tetragonal La2Co2O3Se2 (I4/mmm, no. 139), (100) slab, 6.0 Å film; GGA-PBEsol (remark: not the ground state); theoretical band gap 0.00 eV; vs expt.: bulk La2Co2O3Se2 (I4/mmm): optical gap 1.4 eV (powder, absorption onset)